Simulation summary

Compound  Space group  Case  Theory  Remark  Result  expt.
rhombohedral Sb  R-3m  -  SCAN  -  average volume per atom 30 Å^3/atom  volume = 30.14 Å³/atom (diffraction)
In3GaSe2S2  P3m1  As substituting for S (site 2 of 2), 1 in 8  PBE+D3(BJ)  -  lattice constant a 3.925 Å; lattice parameter c 15.90 Å; doped-site bond distance d_avg, averaged over the 3 nearest neighbours 2.589 Å; relative change in volume per atom -0.079 %  -
Al2TeSe  R3m  two-dimensional structure, 2 layers  PBE+D3(BJ)  doubtful  conduction band minimum below the vacuum level 3.7 eV  -
Mo4SSe7  Cm  neutral molybdenum-site vacancy (site 3 of 4), 24-atom cell, from the pure elements  LDA  doubtful: it includes the strain energy of another functional's geometry  energy of formation 5.2 eV  -